Simulation summary

Formula & Symmetry & Case & Functional & Theoretical band gap [eV] & lab value \\
\hline
L12 ZrIr3 & Pm-3m & +3% biaxial strain in the (001) plane, other dimensions held & LDA & 0.00 & - \\
Hf2Ge & I4/mcm & - & PBEsol & 0.00 & band gap 0 eV (metallic, no gap) \\